According to PBE0@PBE, a (11-20)-oriented surface of hexagonal CdS (film thickness 8.3 Å) has a theoretical band gap of 3.53 eV. In experiments on bulk CdS (P63mc), the band gap is 2.42 eV (bulk).
At the HSE06@PBE level, a (110) film of LiNZn (thickness ≈ 10 Å, In substituted for the outermost Li) shows a theoretical band gap of 1.74 eV.
At the PBE0@PBE level, the (010) surface of Si2P2O (Cmc21) (6.4 Å film) shows a theoretical band gap of 2.55 eV.
At the HSE03 level, a (11-20) film of AlBN2 (t_film ≈ 7 Å, surface ∥ parent {110}_cubic, outermost Al → Sb) shows a theoretical band gap of 2.98 eV.
At the HSE level, a (010)-oriented surface of ordered Si0.5Ge0.5 (Amm2) (H-terminated 5.9 Å slab) shows a theoretical band gap of 2.10 eV. Measurements on Si0.5Ge0.5 (alloy, amorphous) find an optical gap of 1.45 eV (film, hydrogenated a-Si,Ge:H, about 50 at.% Ge, glow discharge, Tauc plot).
According to HSE03, Ge2O6Sn (C2/c) has a theoretical band gap of 3.89 eV.
At the DFT-LDA level, a (100)-oriented surface of Hg2SeTe2Zn (I-4m2) (film thickness 6.7 Å) shows a theoretical band gap of 1.01 eV.
At the HSE06@PBE level, Li2CO3 (C2/m) shows a theoretical band gap of 6.57 eV. Measurements on Li2CO3 (C2/c) find an optical gap of 7.5 eV (roughly, between 7.1 and 7.6 eV by the onset's assumed shape, at 295 K, by reflection electron energy loss spectroscopy).